CaEu2Al6Ge6 [P-31m], biaxial ε∥ = -1.5%, (0001) plane by MACE-MPA-0 (machine-learned potential) -> V/N 22.0 A^3/atom
La2Ir3GaSi4 [P-4m2], at 1.5 gigapascals by GGA-PBEsol -> V/N 17.5 A^3/atom
C6H4BrNO [P21], at 2 gigapascals by rVV10 -> V/N 10.4 A^3/atom; vs measured: C6H4BrNO (P21) at ambient pressure: volume = 11.84 Å³/atom (100 K, diffraction)
AlB2N2P [P3m1] by GGA-PBEsol -> V/N 9.4 A^3/atom
C8H20Cl4Se2Sn [P21/c], at 2 gigapascals by rVV10 -> V/N 10.5 A^3/atom; vs measured: C8H20Cl4Se2Sn (P21/c) at ambient pressure: volume = 11.92 Å³/atom (120 K, diffraction)
rock-salt lanthanum mononitride [Fm-3m] by vdW-DF3-opt2 -> V/N 18.3 A^3/atom; vs measured: volume = 18.50 Å³/atom (diffraction)
strontium metaniobate [P-31m], biaxial ε∥ = -0.8%, (0001) plane by GGA-PBEsol -> V/N 14.1 A^3/atom; vs measured: unstrained SrNb2O6 (P21/c): volume = 13.18 Å³/atom (diffraction)
BaTa4C6 [P4/mmm], +2% [110] uniaxial strain by GGA-PBEsol -> V/N 14.8 A^3/atom
Nb7Mo [I4/mmm] by OFR2 -> V/N 17.3 A^3/atom
ZrIr2Co [P4/mmm] by HISS+SOC -> V/N 14.6 A^3/atom
C2H10N2O5 [P21212], biaxial ε∥ = +1.6%, (100) plane by r2SCAN+D3(BJ) -> V/N 8.0 A^3/atom; vs measured: unstrained C2H10N2O5 (P21212): volume = 8.26 Å³/atom (diffraction)
N-diniobium pentoxide, biaxial ε∥ = +1.5%, (100) plane by GGA-PBEsol -> V/N 14.3 A^3/atom; vs measured: unstrained Nb2O5 (C2/c): volume = 11.91 Å³/atom (diffraction)
C10H12O8 [P-1] by r2SCAN+D3(BJ) -> V/N 9.4 A^3/atom; vs measured: volume = 9.75 Å³/atom (110 K, diffraction)
As3SeS2Cl3 [P1], 40% unlike-species pairs, P1 ordering by rVV10 -> V/N 23.8 A^3/atom
NbRh [P4/mmm] by r²SCAN -> V/N 15.6 A^3/atom; vs measured: volume = 15.38 Å³/atom (diffraction)
Sn3Pb2Si3 [P3m1], at 4 GPa by MS2 -> V/N 28.5 A^3/atom